{"compound": "AgAu3In4O8", "space_group": "#44", "method": "MACE-MPA-0 (machine-learned potential)", "volume [Å3/atom]": 15.6}
{"compound": "ZnGaAlS4", "space_group": "#82", "system": "at 0.5 GPa", "method": "CHGNet 0.3.0 (machine-learned potential)", "volume [Å3/atom]": 21.4}
{"compound": "C4H12Br6O4Ta2", "space_group": "#2", "method": "MACE-MPA-0+D3(BJ) (machine-learned potential)", "remark": "doubtful: it relaxed to a cell whose proportions differ from the given one's by over 8%", "volume [Å3/atom]": 15.2, "measured": "volume 14.38 Å³/atom (100 K, diffraction)"}
{"compound": "Ru7GeSi6", "space_group": "#123", "method": "MACE-MPA-0 (machine-learned potential)", "volume [Å3/atom]": 12.8}
{"compound": "Sn4AtI7", "space_group": "#8", "method": "DFT-LDA", "volume [Å3/atom]": 38.6}
{"compound": "Pt3Sn", "space_group": "#225", "method": "PET-MAD-S 1.6 (machine-learned potential)", "volume [Å3/atom]": 16.4, "measured": "Pt3Sn (Pm-3m): volume 16.00 Å³/atom (diffraction)"}
{"compound": "SnGe7Se4Te4", "space_group": "Pm", "method": "rev-vdW-DF2", "volume [Å3/atom]": 26.3}
{"compound": "ordered In0.5Ga0.5P0.25Sb0.75", "space_group": "#156", "system": "at 6 GPa", "method": "PET-OMAD-S (machine-learned potential)", "volume [Å3/atom]": 26.4}
{"compound": "CoPt2Cu2", "space_group": "#164", "system": "+2.4% uniaxial strain along [0001]", "method": "DFT (PBEsol)", "volume [Å3/atom]": 13.1}
{"compound": "C26H16O2", "space_group": "#14", "method": "HSE06+D3(BJ)", "remark": "doubtful: the cell isn't fully relaxed", "volume [Å3/atom]": 9.8, "measured": "volume 10.26 Å³/atom (296 K, diffraction)"}
{"compound": "Ru9Pt", "space_group": "#187", "method": "DFT (PBEsol)", "volume [Å3/atom]": 13.5}
{"compound": "CuGe2As3", "space_group": "#9", "system": "at 1 GPa", "method": "r2SCAN meta-GGA", "volume [Å3/atom]": 21.7}